First-principles data

Within r²SCAN, CoSn (P63/mmc, No. 194) is found to have a V/N of 16.7 Å³ per atom. Within HSE06, CaCoF4 (I41/a, No. 88) is found to have a V/N of 12.9 Å³ per atom. Ba2MgBi2 (Cmc21) was studied in PBEsol, where its V/N equals 38.9 Å³ per atom. LaCoGeN (P4/nmm, No. 129) was studied in r²SCAN, where its V/N equals 15.8 Å³ per atom. Within r2SCAN+D3(BJ), Nb4Te7S (P3m1, No. 156) is found to have a V/N of 25.4 Å³ per atom. Ti2TaGe (P4/mmm) was studied in PET-MAD-S 1.6 (machine-learned potential), where its V/N equals 16.3 Å³ per atom. BaCaZn (C2/m) was studied in PET-OMAD-S (machine-learned potential), where its V/N equals 36.9 Å³ per atom. Within r²SCAN, TeSO4 (Ima2, No. 46) is found to have a V/N of 14.9 Å³ per atom. barium orthosilicate (P21/m, No. 11) was studied in LDA, where its V/N equals 16.2 Å³ per atom. When Ba2SiO4 (Pnma) is measured, the volume is 15.84 Å³/atom (diffraction). Zr5Se4 (I4/m) was studied in r²SCAN, where its V/N equals 22.2 Å³ per atom. Within PET-OMat-S+D3(BJ) (machine-learned potential), BiSbSSe2 (Pm, No. 6) is found to have a V/N of 26.5 Å³ per atom. Sc3Al2As3Se3 (Pmm2, No. 25) was studied in PET-OMat-S (machine-learned potential), where its V/N equals 28.7 Å³ per atom. Ba3Sc2Bi4 (C2/m, No. 12) was studied in r²SCAN, where its V/N equals 39.8 Å³ per atom. Within r2SCAN+D3(BJ)+SOC, LiLuSTe (P3m1, No. 156) is found to have a V/N of 25.0 Å³ per atom. Within r²SCAN, Cr3B4 (Immm, No. 71) is found to have a V/N of 7.9 Å³ per atom. When it is measured, the volume is 8.20 Å³/atom (diffraction). AlInGa6Te6S2 (Cm, No. 8) was studied in rev-vdW-DF2, where its V/N equals 29.1 Å³ per atom. Hf6InGaN (P3m1, No. 156) was studied in PBEsol, where its V/N equals 18.3 Å³ per atom. CsRbNbVN4 (F-43m, No. 216) was studied in r²SCAN, where its V/N equals 19.7 Å³ per atom. Within LDA, Sc4AlInN6 (Cmmm, No. 65) is found to have a V/N of 10.8 Å³ per atom. SnGe4CSi2 (P1) was studied in PBEsol, where its V/N equals 19.9 Å³ per atom. Hf3ZrPd4Ge4 (Cm, No. 8) was studied in PBEsol, where its V/N equals 17.1 Å³ per atom. BaSrCa4P2Sb2 (I4mm, No. 107) was studied in LDA, where its V/N equals 34.2 Å³ per atom. Within HSE06, InGa3SbAs3 (Pmm2) (remark: doubtful: two programs disagree under PBEsol) is found to have a V/N of 25.7 Å³ per atom. Within r²SCAN, Pt4CuSn (C2/m) is found to have a V/N of 15.6 Å³ per atom.